First-principles data

We ran MACE-MPA-0+D3(BJ) (machine-learned potential) on ordered Mg$_{0.5}$Cd$_{0.5}$Se (P-4m2) and found that its volume is 27.4 Å³/atom. When AlGa$_{3}$InSb$_{5}$ (R3m) (under biaxial strain of +1% in the (0001) plane) is calculated with HISS, the volume is 30.1 Å³/atom. We ran HSE06 hybrid DFT on Sn$_{2}$Zn$_{2}$PAs$_{3}$ (C2) and found that its volume is 24.8 Å³/atom. When c-BN is calculated with DFT-LDA, the volume is 5.8 Å³/atom. Measurements on it find a volume of 5.91 Å³/atom (diffraction). When Ta2Nb2C3 (R3m) is calculated with optPBE-vdW, the volume is 12.6 Å³/atom. We ran DFT (PBEsol) on AlGaNP (Pmc2$_{1}$) and found that its volume is 15.0 Å³/atom. When cubic perovskite MgCsCl$_{3}$ (Pm-3m) (at a pressure of 4 GPa) is calculated with r2SCAN meta-GGA, the volume is 23.9 Å³/atom. When ordered Lu$_{2}$Se$_{1.5}$S$_{1.5}$ (Pmc2$_{1}$) is calculated with HSE06 hybrid DFT, the volume is 22.2 Å³/atom. We ran HSE06 hybrid DFT on Ir$_{2}$HfSi$_{2}$ (I4/mmm) and found that its volume is 15.2 Å³/atom. We ran PET-MAD-S 1.6 (machine-learned potential) on Cd3ZnTe4 (Pmm2) and found that its volume is 33.4 Å³/atom. We ran DFT (PBEsol) on AlAuHf (P6$_{3}$/mmc) and found that its volume is 17.7 Å³/atom. When Li$_{5}$NaO$_{6}$ (Cm) is calculated with MACE-MPA-0 (machine-learned potential), the volume is 10.2 Å³/atom. We ran vdW-DF3-opt2 on InS (Fmm2) and found that its volume is 26.7 Å³/atom. In experiments on InS (Pnnm), the volume is 23.29 Å³/atom (diffraction). We ran PET-MAD-S 1.6 (machine-learned potential) on ordered Cd$_{0.5}$Hg$_{0.5}$Se (Cm) and found that its volume is 29.3 Å³/atom. We ran GFN1-xTB (tight binding) on RhRu$_{7}$ (P-6m2) and found that its volume is 14.1 Å³/atom. When CaBa$_{2}$O$_{3}$ (Immm) is calculated with WC, the volume is 18.4 Å³/atom. We ran DFT (PBEsol) on AgKCsSb (P2$_{1}$/m) and found that its volume is 36.4 Å³/atom. We ran DFT (PBEsol) on InAl2N3 (Cc) and found that its volume is 11.9 Å³/atom. When Ga$_{2}$ZnTe$_{2}$Se$_{2}$ (C2) is calculated with HSE06 hybrid DFT, the volume is 27.8 Å³/atom. When AgGaSn (Fmmm) is calculated with HSE06 hybrid DFT, the volume is 21.3 Å³/atom. When RuTiCN (P-3m1) is calculated with PET-MAD-S 1.6 (machine-learned potential), the volume is 10.2 Å³/atom. We ran HSE06 hybrid DFT on HgSn$_{2}$Pb$_{2}$Se$_{5}$ (Cm) and found that its volume is 28.6 Å³/atom. When YLa$_{2}$O$_{3}$ (P-3m1) (under biaxial strain of +1.2% in the (0001) plane) is calculated with DFT-LDA, the volume is 15.2 Å³/atom. When PtS (P4$_{2}$/m) (under uniaxial strain of -3% in the [110] direction) is calculated with r2SCAN+rVV10, the volume is 16.8 Å³/atom. In the lab, unstrained PtS (P42/mmc) shows a volume of 18.36 Å³/atom (diffraction). We ran HSE06 hybrid DFT on GaCd$_{2}$CuSe$_{4}$ (I-4) (under biaxial strain of -2.4% in the (110) plane) and found that its volume is 24.7 Å³/atom. We ran r2SCAN meta-GGA on AgRhIrCa$_{2}$ (Cm) and found that its volume is 21.2 Å³/atom. When Rh3Pt3Au2Zn4 (I4/mmm) (-1.6% uniaxial strain along [001]) is calculated with HSE06 hybrid DFT, the volume is 14.5 Å³/atom. When ordered Mg$_{0.75}$Zn$_{0.25}$O (P3m1) (under uniaxial strain of -1% in the [0001] direction) is calculated with BLYP, the volume is 12.6 Å³/atom. We ran HSE06 hybrid DFT on Na2LiRhH6 (P-3m1) (-1.6% biaxial strain in the (0001) plane) and found that its volume is 11.3 Å³/atom. When CoHfGe$_{2}$Si$_{2}$ (R3m) is calculated with AM05, the volume is 15.8 Å³/atom. We ran r2SCAN+rVV10 on CdAs$_{2}$PbO$_{6}$ (R3) and found that its volume is 16.3 Å³/atom. When CaB$_{2}$HfO$_{6}$ (R-3c) (under biaxial strain of -2.4% in the (0001) plane) is calculated with SevenNet-0 (machine-learned potential), the volume is 11.3 Å³/atom.